DFT results

According to LAK, Pt$_{3}$PdSi$_{4}$ (No. 6) has a volume of 15.4 Å³/atom.

At the DFT (PBEsol) level, BaSrHfZrO$_{6}$ (No. 47) (under uniaxial strain of +0.5% in the [001] direction) shows a volume of 14.3 Å³/atom.

According to DFT (r2SCAN), Ir$_{7}$Pt (No. 65) (-1.2% equibiaxial strain in (010)) has a volume of 14.2 Å³/atom.

At the PBE+D4 level, perovskite potassium magnesium trifluoride (under uniaxial strain of +1.5% in the [110] direction) shows a volume of 13.5 Å³/atom. In experiments on unstrained KMgF3 (Pm-3m), the volume is 12.67 Å³/atom (diffraction).

According to DFT (PBEsol), K$_{2}$TeBrF$_{6}$ (No. 225) (at p = 1 GPa) has a volume of 22.2 Å³/atom.

At the revTPSS level, Ag$_{2}$HgSi (No. 216) shows a volume of 17.8 Å³/atom.

According to DFT (PBEsol), Cd$_{3}$ZnSe$_{4}$ (No. 215) has a volume of 26.6 Å³/atom.

According to DFT (PBEsol), SrZrCo$_{4}$Ge$_{4}$ (No. 12) (+0.75% equibiaxial strain in (010)) has a volume of 15.5 Å³/atom.

According to DFT (PBE), GeTiO$_{4}$ (No. 65) has a volume of 10.3 Å³/atom.

At the PET-OMat-S (machine-learned potential) level, Zn$_{5}$S$_{3}$Se$_{2}$ (No. 160) shows a volume of 21.5 Å³/atom.

At the MACE-MPA-0+D3(BJ) (machine-learned potential) level, scandium aluminate (No. 155) (+1.5% equibiaxial strain in (11-20)) shows a volume of 10.3 Å³/atom. Experimentally, unstrained ScAlO3 (Pnma) has a volume of 9.30 Å³/atom (283 K, diffraction).

At the vdW-DF level, HfZrO4 (P-4m2) (at 3 GPa) shows a volume of 11.6 Å³/atom.

According to PET-OMAD-S (machine-learned potential), selenospinel CuRh$_{2}$Se$_{4}$ (at p = 5 GPa) has a volume of 18.2 Å³/atom.

At the DFT (PBE) level, CuPt-ordered Ga2AsSb (R3m) (-3% uniaxial strain along [1-100]) shows a volume of 26.5 Å³/atom.

According to MACE-MPA-0 (machine-learned potential), PtNiSi$_{2}$ (No. 26) (under uniaxial strain of +2% in the [010] direction) has a volume of 13.8 Å³/atom.

According to GFN1-xTB (tight binding), GeSi2 (I-4m2) has a volume of 22.7 Å³/atom.

According to WC, HfCoSi (No. 216) has a volume of 15.8 Å³/atom.

According to DFT (PBE), GaBP2 (R3m) (-1% biaxial strain in the (0001) plane) has a volume of 15.8 Å³/atom.

At the PW91 level, WV$_{3}$O$_{8}$ (No. 47) shows a volume of 10.4 Å³/atom.

According to DFT (PBE), KPbCl3 (Pm-3m) has a volume of 36.9 Å³/atom.

At the DFT (PBEsol) level, PtNiGe2 (Pmc21) (-2.4% uniaxial strain along [010]) shows a volume of 14.5 Å³/atom.

At the RPBE level, YTiSi (No. 129) shows a volume of 21.1 Å³/atom.

At the GFN1-xTB (tight binding) level, ZrTi$_{3}$N$_{4}$ (No. 12) (+1% equibiaxial strain in (010)) shows a volume of 9.5 Å³/atom.

At the DFT (PBEsol) level, ZrTi$_{2}$N$_{2}$O (No. 107) (+1.5% equibiaxial strain in (100)) shows a volume of 10.5 Å³/atom.

According to MEAM (force field), bcc nickel (at p = 4.5 GPa) has a volume of 10.7 Å³/atom. In experiments on Ni (Fm-3m) at ambient pressure, the volume is 10.94 Å³/atom (293 K, diffraction).

At the PET-OMAD-S+D3(BJ) (machine-learned potential) level, defect chalcopyrite ZnGa2S4 (I-4) shows a volume of 19.6 Å³/atom.

At the rev-vdW-DF2 level, ZnPbS$_{2}$ (No. 99) shows a volume of 22.6 Å³/atom.

According to PET-MAD-S 1.6 (machine-learned potential), AuB$_{3}$Sb$_{3}$ (No. 6) has a volume of 22.1 Å³/atom.

According to DFT (PBEsol), Pt2Mo-type VNi$_{2}$ has a volume of 11.0 Å³/atom. In experiments on it, the volume is 11.57 Å³/atom (diffraction).

According to PBE+U, CrSn7Ge2O20 (C2/m) has a volume of 11.7 Å³/atom.

According to DFT (PBEsol), Ge2AlTaO6 (Fm-3m) has a volume of 11.2 Å³/atom.

At the PET-MAD-S 1.6+D3(BJ) (machine-learned potential) level, half-Heusler yttrium platinum bismuthide (under uniaxial strain of +2% in the [111] direction) shows a volume of 24.8 Å³/atom.